orthorhombic Ca$_{2}$Zn$_{3}$O$_{5}$ (calcium zinc oxide) (Immm), at 4 GPa | rigid-ion Morse (force field) | volume per atom: 11.2 Å³/atom
B2 MnNi (Pm-3m), -1.2% biaxial strain in the (110) plane | PBE (remark: not the ground state) | volume per atom: 12.0 Å³/atom [experiment: unstrained MnNi (Pm-3m): volume = 13.23 Å³/atom (diffraction)]